Calculated properties

When MgZn2Si3N6 in Cm is calculated with HSE06@PBE, the theoretical electronic band gap is 2.46 eV.
When a thin (110)-oriented layer of SnSe (≈11 Å thick, Se → S substitution at the outermost Se sites) is calculated with hybrid DFT (HSE06), the theoretical electronic band gap is 0.00 eV.
We ran DFT (r2SCAN) on B11 ZrAg in P4/nmm and found that its lattice parameter a is 3.479 Å, its c-axis lattice parameter is 6.613 Å, its density ρ is 8.260 g/cc, its average nearest-neighbor distance is 2.908 Å and its shortest interatomic distance d_min is 2.878 Å. Experiment gives it a = 3.468, c = 6.603 Å (diffraction).
When a zinc-for-lithium substitution in LiB4Ge in Pmmm (1 out of 4) is calculated with DFT-PBE, the density of states within about 0.4 eV of the Fermi energy is 0.254 states/eV per atom.
We ran HSE06@PBE on Mg2Zn3Te5 in Imm2 and found that its theoretical smallest direct gap is 2.479 eV.
We ran HSE06+D3(BJ) on the chalcopyrite CdGeAs2(110) surface (6.3 Å thick layer) and found that its EA is 4.62 eV.
When the InNbO4(001) surface in P2/c (10.3 Å thick layer) is calculated with DFT (LDA), the theoretical smallest direct gap is 2.499 eV.
We ran DFT-PBEsol on the ScInN2(10-10) surface in R-3m (3.8 Å thick layer) and found that its surface energy per unit area is 1.77 J/m2.
When Bi2MnAlO6 in R3 is calculated with DFT (r2SCAN), the highest spin magnetic moment among all atomic sites is 3.718 μB.
When Hf2Zr2AuCu in C2/m is calculated with DFT-PBEsol, the shortest interatomic distance d_min is 2.854 Å.
When a lead-for-indium substitution in cubic InP in F-43m (1 out of 27) is calculated with DFT (LDA), the theoretical E_LUMO − E_HOMO is 0.000 eV.
We ran DFT-PBE on the Ba3SrBi2(100) surface in Immm (10.6 Å thick layer) and found that its surface energy per unit area is 0.33 J/m2.
We ran revPBE+D3(BJ) on Ba2MgInGe2 in Pmm2 and found that its theoretical electronic band gap is 0.00 eV.
We ran AM05 on the NbMo(100) surface in Cmmm (8.0 Å thick layer) and found that its density of states within about 0.2 eV of the Fermi energy is 1.062 states/eV per atom.
When a thin (111)-oriented layer of NiAs2 (~10 Å thick) is calculated with DFT-PBEsol, the density of states within about 0.2 eV of the Fermi energy is 0.433 states/eV per atom.
We ran DFT-PBE on the (010) surface of Cd2ZnSSe2 in Cm (8.4 Å film) and found that its surface energy per unit area is 0.29 J/m2.
We ran PBEsol0 on an indium-for-silicon substitution in ZnSiN2 in P3m1 (doped with 11.1% indium, biaxially strained by -0.75% in the ordered crystal's own (0001) plane) (remark: doubtful) and found that its net spin magnetisation per cell is 0.000 μB and its highest spin magnetic moment among all atomic sites is 0.000 μB.
When the 3R-LaCuO2(11-20) surface (7.7 Å thick layer) is calculated with DFT (r2SCAN), the VBM depth below vacuum is 3.71 eV.
When the rutile RuO2(001) surface (4.6 Å thick layer) is calculated with vdW-DF-C09 (remark: doubtful: it includes the strain energy of another functional's geometry), the surface energy per unit area is 2.59 J/m2.
We ran DFT-PBE on the Ga2Al2SbAs3(11-20) surface in R3m (8.3 Å thick layer) and found that its average nearest-neighbor distance is 2.491 Å, its film thickness (nucleus to nucleus) is 7.325 Å and its shortest interatomic distance d_min is 2.446 Å.
When Pd2TeSe3 in P2_1 is calculated with PET-OMat-S (machine-learned potential), the heat of formation is -0.27 eV atom⁻¹.
We ran r2SCAN+rVV10 on SnSb2Se2Te2 in R3m (remark: doubtful: it includes the strain energy of another functional's geometry) and found that its heat of formation is -0.24 eV atom⁻¹.
When a neutral missing aluminum atom in Ga3AlO6 in Cm (40-atom supercell) is calculated with DFT (r2SCAN), the net spin magnetisation per cell is 3 μB and the highest spin magnetic moment among all atomic sites is 0.607 μB.
When WMoGe2Si2 in P4mm is calculated with PET-OMAD-S (machine-learned potential), the wavenumber of the lowest-lying optical phonon at the Brillouin zone centre (negative if imaginary) is 130.8 cm^-1.